When Rb2CaH4 [I4/mmm] is calculated with r2SCAN (remark: without LO-TO splitting), the ω_max(Γ) is 1162 cm^-1.
We ran r2SCAN on Sn6SiO8 [F-43m] (remark: has imaginary modes; without LO-TO splitting) and found that its ω_max(Γ) is 832 cm^-1.
When AlTaO4 (aluminum orthotantalate) [C2/m] is calculated with r2SCAN (remark: without LO-TO splitting), the ω_max(Γ) is 954 cm^-1.
We ran r2SCAN+rVV10 on C12H4F6 [C2/c] (remark: without LO-TO splitting) and found that its ω_max(Γ) is 3228 cm^-1.
We ran r2SCAN+rVV10 on NbS2Br2 [C2/m] (remark: without LO-TO splitting) and found that its ω_max(Γ) is 595 cm^-1.
When SrMoF6 [P-1] is calculated with r2SCAN+U (remark: without LO-TO splitting), the ω_max(Γ) is 619 cm^-1.
When ReCl3 (trirhenium nonachloride) [R-3m] is calculated with r2SCAN+rVV10 (remark: without LO-TO splitting), the ω_max(Γ) is 388 cm^-1.
When CuV5O12 [C2] is calculated with PBEsol+U (remark: without LO-TO splitting), the ω_max(Γ) is 921 cm^-1.
When Sc2Ti2O5S2 [I4/mmm] is calculated with r2SCAN (remark: has imaginary modes; without LO-TO splitting), the ω_max(Γ) is 881 cm^-1.
When Y2ZnNiO6 [R-3] is calculated with r2SCAN+U (remark: without LO-TO splitting), the ω_max(Γ) is 670 cm^-1.
We ran r2SCAN on Ba2ZnUO6 [Fm-3m] (remark: has imaginary modes; without LO-TO splitting) and found that its ω_max(Γ) is 743 cm^-1. Measurements on it find a highest zone-centre phonon of 762 cm⁻¹ (powder, Raman).
When CrNbN [P4/nmm] is calculated with r2SCAN (remark: without LO-TO splitting), the ω_max(Γ) is 569 cm^-1.
When Zn2MnTa2O8 [C2/c] is calculated with r2SCAN+U (remark: without LO-TO splitting), the ω_max(Γ) is 849 cm^-1.
When LaCuTeSe [P21/c] is calculated with r2SCAN+rVV10 (remark: without LO-TO splitting), the ω_max(Γ) is 187 cm^-1.
We ran r2SCAN+rVV10 on Sr4P2Te [Fd-3m] (remark: without LO-TO splitting) and found that its ω_max(Γ) is 278 cm^-1.
We ran r2SCAN on Sr(BF4)(PF6) [P-62m] (remark: has imaginary modes; without LO-TO splitting) and found that its ω_max(Γ) is 1127 cm^-1.